A neutral Ga-on-Al antisite in ScGaAlN3 (Imm2) (30-atom cell) was studied in GGA-PBE, where its avg. 1NN radial relaxation around the defect (+ outward, − inward) equals 0.053 Å and its largest atomic shift in the host crystal equals 0.071 Å.
Within HSE06@PBE, a sheet of Nb3Br8 (R-3m) (2 layers) is found to have a conduction band minimum below the vacuum level of 4.01 eV.
A 2D slab of α-V2O5 (2-layer-thick film) was studied in r2SCAN+D3(BJ), where its VBM depth below vacuum equals 9.15 eV.
Within r²SCAN, the neutral point defect P_W in WP (P-6m2, hexagonal) (supercell of 36 atoms) is found to have an average DOS within approximately ±0.4 eV of the Fermi level of 0.399 states/eV per atom.
Within PBE+rVV10L, the neutral point defect Vac_Te (next to 3 Sb) in ScGe2SbTe5 (P3m1, trigonal) (36-atom cell, μ_i = μ_i(pure element)) (remark: doubtful: it includes the strain energy of another functional's geometry) is found to have an energy of formation of 1.88 eV.
The (001) surface of GeSiO4 (C2) (19.0 Å film) was studied in SCAN (remark: doubtful: it includes the strain energy of another functional's geometry), where its surface energy σ equals 1.41 J m-2.
A (110) film of HgTe (about 12 Å thick, with S for the outermost Te) was studied in HSE06@PBE, where its calculated bandgap energy equals 0.48 eV.
Within PET-MAD-S 1.6+D3(BJ) (machine-learned potential), the (10-10) surface of Ga3PAs2 (P63mc) (6.8 Å film) is found to have a surface energy σ of 0.77 J m-2.
Within LDA, 1T-PtSe2 is found to have an average volume per atom of 19.2 Å³/atom. In experiments on it, the volume is 20.18 Å³/atom (diffraction).
Within GGA-PBEsol, a (11-20) slab of AlGaPSb (P3m1, trigonal) (slab thickness = 6.1 Å) is found to have a VBM depth below vacuum of 5.06 eV.
Within PET-OMAD-S (machine-learned potential), a (11-20) slab of MoTiN2 (P6_3/mmc, hexagonal) (slab thickness = 4.3 Å) is found to have a surface energy σ of 2.49 J m-2.
Within GGA-PBEsol, a (110) slab of ordered Hf0.5Zr0.5O2 (I4_1/a, tetragonal) (slab thickness = 5.4 Å) is found to have a surface energy σ of 1.77 J m-2.